{"formula": "CaGeSe2", "sg": "Fd-3m", "xc": "r²SCAN", "volume [Å³/atom]": 24.6}
{"formula": "Cu2YMg", "sg": "P6_3/mmc", "xc": "r²SCAN", "volume [Å³/atom]": 18.5}
{"formula": "PtAg2Sr2O2Se2", "sg": "I4/mmm", "xc": "MACE-MPA-0 (machine-learned potential)", "remark": "doubtful: it relaxed to a cell whose proportions differ from the given one's by over 8%", "volume [Å³/atom]": 19.0}
{"formula": "A15 AuV3", "sg": "Pm-3n", "case": "-1% uniaxial strain along [001]", "xc": "r²SCAN", "volume [Å³/atom]": 14.1, "experiment": "unstrained AuV3 (Pm-3m): volume = 15.57 Å³/atom (diffraction)"}
{"formula": "Cu7TlO4", "sg": "C2/m", "xc": "r²SCAN", "volume [Å³/atom]": 14.5}
{"formula": "MnNa2TeO6", "sg": "R3", "case": "spins ferromagnetic", "xc": "r²SCAN", "volume [Å³/atom]": 11.9}
{"formula": "AgNi7", "sg": "Fmm2", "xc": "PET-OMat-S (machine-learned potential)", "volume [Å³/atom]": 11.7}
{"formula": "VK2Cl3F", "sg": "Immm", "case": "no spin", "xc": "r²SCAN", "volume [Å³/atom]": 22.2}
{"formula": "Cs3Au2I", "sg": "C2/m", "case": "Immm order", "xc": "r²SCAN", "volume [Å³/atom]": 52.2}
{"formula": "Co3MoSi4", "sg": "R3", "case": "-1% biaxial strain in the (0001) plane", "xc": "r²SCAN", "volume [Å³/atom]": 11.6}
{"formula": "C6H3I3", "sg": "P2_12_12_1", "xc": "rVV10", "volume [Å³/atom]": 18.2, "experiment": "volume = 18.62 Å³/atom (161 K, diffraction)"}
{"formula": "CaN6", "sg": "Fddd", "xc": "SevenNet-0 (machine-learned potential)", "volume [Å³/atom]": 13.7}
{"formula": "HNiOCl", "sg": "Cm", "case": "spins parallel", "xc": "GGA-PBEsol", "volume [Å³/atom]": 12.5}
{"formula": "TiNb2Ru4Al", "sg": "R-3m", "case": "-2% biaxial strain in the (0001) plane", "xc": "SevenNet-0 (machine-learned potential)", "volume [Å³/atom]": 15.0}
{"formula": "Li6W", "sg": "Fm-3m", "xc": "PET-OMAD-S (machine-learned potential)", "volume [Å³/atom]": 18.0}
{"formula": "Al4Pt2Ta2Nb", "sg": "C222", "case": "at 4 GPa", "xc": "GGA-PBEsol", "volume [Å³/atom]": 15.7}
{"formula": "Mn2RuV", "sg": "P4/mmm", "xc": "TM", "remark": "not the ground state; doubtful", "volume [Å³/atom]": 12.5}
{"formula": "Sn8AuNi", "sg": "C222", "xc": "GGA-PBEsol", "volume [Å³/atom]": 23.5}
{"formula": "chalcopyrite-type zinc tin antimonide", "case": "-2% biaxial strain in the (110) plane", "xc": "HSEsol+SOC", "volume [Å³/atom]": 29.8}
{"formula": "CoCu3", "sg": "P4/nmm", "xc": "LDA", "volume [Å³/atom]": 10.7}
{"formula": "GaFe4Ti3", "sg": "P4/mmm", "xc": "TM", "volume [Å³/atom]": 12.3}
{"formula": "Pb4Sn3S7", "sg": "Imm2", "xc": "r²SCAN", "volume [Å³/atom]": 25.8}
{"formula": "TaNbW2Co8", "sg": "P3m1", "xc": "HSE", "volume [Å³/atom]": 11.9}
{"formula": "ordered Zr0.5Ti0.5Se2", "sg": "P2/m", "xc": "HSE06+D3(BJ)", "volume [Å³/atom]": 22.0, "experiment": "volume = 23.13 Å³/atom (diffraction)"}
{"formula": "ordered Cd0.5Mg0.5O", "sg": "Cmc2_1", "xc": "CHGNet 0.3.0 (machine-learned potential)", "volume [Å³/atom]": 13.5}
{"formula": "NiWP", "sg": "P-62m", "case": "-3.6% uniaxial strain along [0001]", "xc": "r²SCAN", "volume [Å³/atom]": 12.0}
{"formula": "strontium nitride iodide", "sg": "R-3m", "xc": "r²SCAN", "volume [Å³/atom]": 27.0, "experiment": "volume = 26.69 Å³/atom (150 K, diffraction)"}
{"formula": "GaHf4V3", "sg": "Pmmm", "xc": "MACE-MPA-0 (machine-learned potential)", "volume [Å³/atom]": 18.0}
{"formula": "Al3Ni3MoNb", "sg": "Pmm2", "xc": "r²SCAN", "volume [Å³/atom]": 13.4}
{"formula": "Hf6NO", "sg": "R-3", "case": "at 3 GPa", "xc": "SevenNet-0 (machine-learned potential)", "volume [Å³/atom]": 17.2}
{"formula": "MgLi2I4", "sg": "P-1", "xc": "HSE", "volume [Å³/atom]": 30.6}
{"formula": "CrCo2CuO4", "sg": "C2/m", "case": "+1.6% biaxial strain in the (001) plane", "xc": "PET-OMat-S (machine-learned potential)", "volume [Å³/atom]": 10.7}